Computed values

DFT (PBE) run on MgCoO2 in Ama2 finished: largest on-site spin moment = 2.528 μB
MACE-MPA-0+D3(BJ) (machine-learned potential) run on germanium carbide in P6_3/mmc, at 2 GPa finished: wavenumber of the lowest-lying optical phonon at the Brillouin zone centre (negative if imaginary) = -87.21 cm^-1
HSE06 hybrid DFT run on lead(II) metavanadate in C2/m, +1.5% biaxial strain in the (001) plane finished: calculated energy band gap = 3.34 eV; vs measured: unstrained PbV2O6 (Pnma): band gap 2.6 eV
DFT (PBEsol) run on Hf2N2O in I4/mmm (remark: doubtful) finished: cell volume per atom = 17.0 Å³/atom
DFT (PBE) run on wurtzite aluminium nitride in P6_3mc, +1% biaxial strain in the (10-10) plane finished: hole effective mass mh* harmonically averaged over directions = 0.708 m₀, elastic strain energy = 2.517 meV/atom, mean in-plane stress σ∥ (positive = tensile) = 3.872 GPa
SevenNet-l3i5 (machine-learned potential) run on GaSc3N4 in Pmm2, at 8 GPa finished: cell volume per atom = 12.4 Å³/atom
DFT (PBEsol) run on Y3AlSi6N8O6 in Cm finished: cell volume per atom = 11.4 Å³/atom
DFT (PBE) run on PtAuSi2 in P2_1/m finished: DOS within ~0.2 eV of EF = 0.308 states/eV per atom
r2SCAN+rVV10 run on ruthenium tribromide in P6_3/mcm finished: DOS within ~0.2 eV of EF = 0.701 states/eV per atom
DFT (PBE) run on TiNbGe2Si2 in C2, +1.5% shear strain between [100] and [010] finished: mean nearest-neighbor separation = 2.597 Å, shortest Nb nearest-neighbour distance = 2.623 Å, maximum first-shell bond length around niobium = 2.886 Å
DFT (PBEsol) run on Au6CSi2 in P-62m (remark: doubtful) finished: mean nearest-neighbor separation = 2.462 Å, C-site bond length averaged over the 6 nearest neighbours = 2.209 Å
PET-OMat-S (machine-learned potential) run on GeSi3C4 in P3m1, -1.5% biaxial strain in the (0001) plane finished: cell volume per atom = 10.6 Å³/atom